Formula; Space group; System; Theory; Remark; Result; observed
rhombohedral FePtPdNi; R3m; +1% (10-10) biaxial strain; DFT-PBEsol; -; "unit-cell edge length a 2.659 Å; c lattice constant 25.73 Å; density 13.04 g/cm³; average nearest-neighbor distance ⟨d_NN⟩ 2.541 Å; distance from platinum to the closest atom in its first coordination shell 2.649 Å; longest Pt–X distance (X = first-shell neighbor) 2.857 Å"; -
cubic SrTiO3; -; optimization started from an orthorhombic Pmmm cell; DFT-HSE06; -; computed minimum direct band gap 3.673 eV; smallest direct gap 3.75 eV (cubic perovskite, Γ-Γ)
MoW3S2Se6; -; sheet, -1% biaxial strain in its plane; DFT-PBEsol; -; computed VBM–CBM gap 1.59 eV; -
Cd2OTe; P3m1; at 2 GPa; DFT-PBE; -; "unit-cell edge length a 4.005 Å; c lattice constant 7.023 Å; density 6.270 g/cm³; average nearest-neighbor distance ⟨d_NN⟩ 2.369 Å; distance from tellurium to the closest atom in its first coordination shell 2.769 Å; longest Te–X distance (X = first-shell neighbor) 2.865 Å"; -
monoclinic Ti2PtPdSi4; Pm; -3.6% (100) biaxial strain; DFT-PBE; -; "longest Ti–X distance (X = first-shell neighbor) 3.127 Å; ε_⊥ (normal to the (100) plane) 7.128 %"; -
FePtAs; P-62m; -2.4% biaxial strain in the (0001) plane; PET-OMat-S (machine-learned potential); -; "ΔE vs. the undeformed cell 11.14 meV/atom; mean in-plane normal stress in the tension-positive convention -4.839 GPa"; -
w-BN; P63mc; -0.75% (0001) biaxial strain; GFN1-xTB (tight binding); without LO-TO splitting; top zone-centre optical mode 1047 cm-1; unstrained BN (hexagonal, AA' stacking, P63/mmc): highest zone-centre phonon 1366 cm⁻¹ (Raman spectroscopy)
monoclinic VNb2TaO8; P2/m; -; MACE-MPA-0 (machine-learned potential); without LO-TO splitting; top zone-centre optical mode 691 cm-1; -
monoclinic ZrTi6N7; C2/m; -; DFT-PBEsol; -; atomic volume 9.7 Å^3/atom; -
Nd2O3; P-3m1; +1% biaxial strain in the (0001) plane; DFT-PBEsol; -; total magnetic moment per atom 1.20 Bohr magnetons per atom; -
hexagonal GaBNAs; P-6m2; -; PBE+D3(BJ); -; atomic volume 17.2 Å^3/atom; -
rutile SnO2; P42/mnm; +3% biaxial strain in the (001) plane; rigid-ion Morse (force field); without LO-TO splitting; top zone-centre optical mode 791 cm-1; unstrained SnO2 (rutile, P42/mnm): highest zone-centre phonon 776 cm⁻¹ (B2g Raman)